{"compound": "InI", "space_group": "Cmcm", "expt.": "a = 4.763, b = 12.781, c = 4.909 Å (diffraction, on the paper's own axes)", "method": "B3LYP", "remark": "it relaxed far from the starting structure", "unit-cell edge length a [Å]": 5.114, "unit-cell parameter b [Å]": 21.975, "c-axis length [Å]": 5.068}
{"compound": "NaSmP2S6", "space_group": "P21/c", "method": "DFT-LDA", "unit-cell edge length a [Å]": 11.320, "unit-cell parameter b [Å]": 7.206, "c-axis length [Å]": 10.808, "β [degrees]": 111.81}
{"compound": "monoclinic Cu2GeS3", "space_group": "Cc", "expt.": "a = 5.3 Å (on the paper's own axes)", "method": "BEEF-vdW", "unit-cell edge length a [Å]": 6.543, "unit-cell parameter b [Å]": 11.423, "c-axis length [Å]": 6.580, "β [degrees]": 108.98}
{"compound": "gadolinium boride (GdB6)", "space_group": "Pm-3m, no. 221", "expt.": "a = 4.109 Å (CaB6 type, single crystal, X-ray diffraction)", "method": "LAK", "unit-cell edge length a [Å]": 4.112}
{"compound": "B2 RhAl", "space_group": "Pm-3m", "expt.": "a = 2.981 Å (B2)", "method": "vdW-DF-cx", "unit-cell edge length a [Å]": 2.979}
{"compound": "Pb5S2I6", "space_group": "C2/m", "expt.": "a = 14.338, b = 4.437, c = 14.552 Å (single crystal, single-crystal X-ray diffraction, on the paper's own axes)", "method": "r²SCAN0", "unit-cell edge length a [Å]": 14.727, "unit-cell parameter b [Å]": 4.482, "c-axis length [Å]": 14.806, "β [degrees]": 98.51}
{"compound": "tantalum germanide (Ta5Ge3)", "space_group": "I4/mcm, no. 140", "expt.": "a = 6.6, c = 12.01 Å (α, tetragonal)", "method": "PBE0", "unit-cell edge length a [Å]": 6.617, "c-axis length [Å]": 12.023}
{"compound": "rhenium silicide (Re4Si7)", "space_group": "Cm, no. 8", "method": "BEEF-vdW", "unit-cell edge length a [Å]": 23.222, "unit-cell parameter b [Å]": 3.151, "c-axis length [Å]": 8.334, "β [degrees]": 92.70}
{"compound": "sillenite-type Bi12SiO20", "expt.": "a = 10.104 Å (diffraction)", "method": "PBE0", "unit-cell edge length a [Å]": 10.162}
{"compound": "AuCd-type MoPt", "expt.": "a = 4.475, b = 2.729, c = 4.914 Å (on the paper's own axes)", "method": "SCAN", "unit-cell edge length a [Å]": 4.452, "unit-cell parameter b [Å]": 2.709, "c-axis length [Å]": 4.926}
{"compound": "InSb2S4Cl", "space_group": "C2/m, no. 12", "expt.": "a = 19.877, b = 3.852, c = 11.484 Å (293 K, X-ray diffraction, on the paper's own axes)", "method": "B3LYP", "unit-cell edge length a [Å]": 21.524, "unit-cell parameter b [Å]": 3.917, "c-axis length [Å]": 12.801, "β [degrees]": 121.63}
{"compound": "heazlewoodite (Ni3S2)", "expt.": "a = 5.746, c = 7.134 Å (heazelwoodite, rhombohedral)", "method": "revTPSS", "unit-cell edge length a [Å]": 5.671, "c-axis length [Å]": 6.953}
{"compound": "mercury indium selenide (HgIn2Se4)", "space_group": "I-4, no. 82", "expt.": "a = 5.77 Å (tetragonal)", "method": "SCAN", "unit-cell edge length a [Å]": 5.903, "c-axis length [Å]": 11.656}
{"compound": "CuV2S4", "space_group": "Fd-3m", "expt.": "a = 9.824 Å (spinel)", "method": "revTPSS", "unit-cell edge length a [Å]": 9.796}
{"compound": "marcasite-type OsAs2", "expt.": "a = 5.412, b = 6.19, c = 3.013 Å (on the paper's own axes)", "method": "r²SCANh", "unit-cell edge length a [Å]": 5.403, "unit-cell parameter b [Å]": 6.191, "c-axis length [Å]": 3.026}
{"compound": "Na6Si3OS8", "space_group": "P21/c, no. 14", "method": "r²SCAN+rVV10", "unit-cell edge length a [Å]": 6.743, "unit-cell parameter b [Å]": 14.239, "c-axis length [Å]": 17.339, "β [degrees]": 112.61}
{"compound": "Li3NiCoMnO6", "space_group": "C2, no. 5", "method": "hybrid DFT (HSE06)", "unit-cell edge length a [Å]": 4.943, "unit-cell parameter b [Å]": 8.543, "c-axis length [Å]": 5.011, "β [degrees]": 109.35}
{"compound": "silver palladium oxide (Ag2PdO2)", "space_group": "Immm, no. 71", "expt.": "a = 3.008 Å (X-ray powder diffraction, on the paper's own axes)", "method": "HSEsol", "unit-cell edge length a [Å]": 2.982, "unit-cell parameter b [Å]": 4.470, "c-axis length [Å]": 9.973}
{"compound": "post-perovskite CaPtO3", "expt.": "a = 3.126, b = 9.92, c = 7.351 Å (diffraction, on the paper's own axes)", "method": "MS2", "unit-cell edge length a [Å]": 3.141, "unit-cell parameter b [Å]": 9.878, "c-axis length [Å]": 7.354}
{"compound": "lead manganese oxide (Pb2MnO4)", "space_group": "P-421c, no. 114", "expt.": "a = 12.773, c = 5.142 Å (diffraction)", "method": "BEEF-vdW", "unit-cell edge length a [Å]": 13.141, "c-axis length [Å]": 5.232}
{"compound": "FeB-type TiB", "expt.": "a = 6.12, b = 3.06, c = 4.56 Å (diffraction, on the paper's own axes)", "method": "DFT (PBEsol)", "unit-cell edge length a [Å]": 6.057, "c-axis length [Å]": 4.526}
{"compound": "potassium silver indium selenide (K2AgIn3Se6)", "space_group": "C2/c, no. 15", "method": "revPBE", "unit-cell edge length a [Å]": 12.116, "unit-cell parameter b [Å]": 12.072, "c-axis length [Å]": 22.172, "β [degrees]": 98.18}
{"compound": "hexagonal WC", "expt.": "a = 2.906, c = 2.839 Å (δ-WC, hexagonal, 298 K)", "method": "hybrid DFT (HSE06)", "unit-cell edge length a [Å]": 2.899, "c-axis length [Å]": 2.827}
{"compound": "B1 CaS", "expt.": "a = 5.69 Å (cubic)", "method": "DFT (r2SCAN)", "unit-cell edge length a [Å]": 5.693}
{"compound": "GdRu2", "space_group": "P63/mmc", "expt.": "a = 5.271, c = 8.904 Å (MgZn2 type)", "method": "HSE06+D3", "unit-cell edge length a [Å]": 5.153, "c-axis length [Å]": 8.878}
{"compound": "alpha-NaFeO2-type KBiSe2", "expt.": "a = 4.264, c = 23.029 Å (298 K, synchrotron powder diffraction)", "method": "vdW-DF3-opt2", "unit-cell edge length a [Å]": 4.264, "c-axis length [Å]": 22.843}
{"compound": "tungsten telluride (WTe2)", "space_group": "Pmn21, no. 31", "expt.": "a = 3.496, b = 6.282, c = 14.073 Å (orthorhombic Td, earlier experimental lattice parameter, on the paper's own axes)", "method": "vdW-DF3-opt2", "unit-cell edge length a [Å]": 3.497, "unit-cell parameter b [Å]": 6.281, "c-axis length [Å]": 14.126}
{"compound": "HgSO4", "space_group": "Pmn21, no. 31", "expt.": "a = 6.572, b = 4.778, c = 4.812 Å (diffraction, on the paper's own axes)", "method": "DFT (PBE)", "unit-cell edge length a [Å]": 6.547, "unit-cell parameter b [Å]": 5.038, "c-axis length [Å]": 5.082}
{"compound": "monoclinic Ga2Se3", "expt.": "a = 6.66 Å (diffraction structure determination, on the paper's own axes)", "method": "OFR2", "unit-cell edge length a [Å]": 6.673, "unit-cell parameter b [Å]": 11.687, "c-axis length [Å]": 6.645, "β [degrees]": 108.72}
{"compound": "Rh", "space_group": "Fm-3m, no. 225", "expt.": "a = 3.797 Å (fcc, 293 K)", "method": "B3LYP", "unit-cell edge length a [Å]": 3.844}
{"compound": "barium tantalum oxide (Ba5Ta4O15)", "space_group": "P-3m1, no. 164", "expt.": "a = 5.776, c = 11.82 Å (5H)", "method": "DFT (PBEsol)", "unit-cell edge length a [Å]": 5.763, "c-axis length [Å]": 11.763}
{"compound": "B2 ScAl", "expt.": "a = 3.45 Å (CsCl type, 298 K)", "method": "RPBE", "unit-cell edge length a [Å]": 3.410}